Computed values

[PET-OMat-S (machine-learned potential)] rhombohedral V₂Ru₃Ge₂ [R3m]: shear modulus (Hill average) = 85.61 GPa, Young's modulus (Hill average) = 225.9 GPa, elastic constant C11 = 335.8 GPa, elastic constant C12 = 155.3 GPa, elastic constant C13 = 143.4 GPa, elastic constant C33 = 320.5 GPa
[DFT-r2SCAN] NiAs-type TiS: density of states within about 0.4 eV of the Fermi level = 0.605 states/eV per atom
[optB88-vdW] CdHgMg4S2Te3Se [Cm], 1 + 1 superlattice: hole mass (harmonic mean over directions) = 0.281 m_e
[DFT-r2SCAN] tetragonal Fe₃Co₄Cu [P4/mmm] (remark: doubtful: it includes the strain energy of another functional's geometry): formation energy = -0.08 eV/atom
[r2SCAN-L] tetragonal InSn [P4/nmm], 2 + 2 superlattice: volume = 27.5 Å³/atom
[DFT-PBEsol] hexagonal Cr₃Ge [P6₃/mmc]: volume = 11.8 Å³/atom
[PET-MAD-S 1.6 (machine-learned potential)] CsCl-type IrAl: formation energy = -1.05 eV/atom [measured: formation enthalpy = -185 kJ/mol, or -0.961 eV per atom (give or take 0.018, by direct synthesis calorimetry)]
[DFT-r2SCAN] tetragonal Sr₂CdNBi [P4/mmm]: density = 6.622 g/cm³, mean distance to the nearest neighbour = 2.667 Å, lattice constant a = 5.323 Å, lattice constant c = 4.519 Å, mean distance from Cd to its 2 nearest neighbours = 2.260 Å
[DFT-HSE06] orthorhombic In₂Al₂PNSb₂ [Pmm2], 1 + 1 superlattice: computed band gap = 0.00 eV
[BEEF-vdW] trigonal Mg₂Pt₂AlGa [P-3m1], 2 + 2 superlattice: density of states within about 0.4 eV of the Fermi level = 0.322 states/eV per atom
[PBEsol+DMFT] tetragonal PtPdSi [P4/nmm]: largest lasting moment of a d shell in the paramagnet = 0.016 μB, largest instantaneous moment of a d shell = 0.710 μB, mass enhancement of the quasiparticles = 1.013
[EAM (force field)] TaMoCu3Ni3 [P3m1], 2 + 2 superlattice: volume = 12.3 Å³/atom
[DFT-PBEsol] orthorhombic LiPdAu [Imma], 1 + 1 superlattice: density of states within about 0.4 eV of the Fermi level = 0.372 states/eV per atom
[DFT-PBEsol] monoclinic Pb₂Mg₂Sn₂Te₃Se₃ [Pc], 2 + 2 superlattice: density = 6.548 g/cm³, mean distance to the nearest neighbour = 2.882 Å, lattice constant a = 10.53 Å, lattice constant b = 8.496 Å, lattice constant c = 7.486 Å, β of the conventional cell = 90.92 °
[HSE12s] Te2Se, sheet, two layers, parallel, Te over Se (remark: doubtful): ionization potential = 5.85 eV
[PBEsol+DMFT] orthorhombic La₂VWN₄ [Pmmm], 3 + 3 superlattice: largest lasting moment of a d shell in the paramagnet = 0.280 μB, largest instantaneous moment of a d shell = 1.712 μB, mass enhancement of the quasiparticles = 1.186
[DFT-PBEsol] tetragonal NbMnNi₂ [I4/mmm]: magnetic moment = 0.55 μB/atom
[DFT (LDA)] tetragonal Fe₂Co₂Al₃Si [P4/mmm], 4 + 4 superlattice: density of states within about 0.4 eV of the Fermi level = 0.777 states/eV per atom, spin polarisation near the Fermi level = -11.13 %, largest spin moment on one atom = 0.269 μB
[PET-OMat-S (machine-learned potential)] tetragonal Ir₂CoNi [I-4m2]: formation energy = -0.01 eV/atom
[PET-MAD-S 1.6 (machine-learned potential)] W4RuRhAg2 [Pmma], 2 + 2 superlattice: shear modulus (Hill average) = 66.77 GPa, Young's modulus (Hill average) = 183.4 GPa, Poisson's ratio (Hill average) = 0.373, longitudinal speed of sound in a polycrystal = 4.590 km/s, transverse speed of sound in a polycrystal = 2.063 km/s, elastic Debye temperature = 279.1 K
[vdW-DF2] C15 Laves phase TaV₂: formation energy = -0.09 eV/atom
[HSE03] NbS₂H, 2D form, two layers, parallel, S over S: electron affinity = 4.12 eV
[DFT-r2SCAN] rhombohedral Zr₄CuZnGa₂ [R-3m]: volume = 18.3 Å³/atom
[EAM (force field)] orthorhombic Mo₂NiPt [Pmm2], 1 + 1 superlattice: elastic Debye temperature = 157.3 K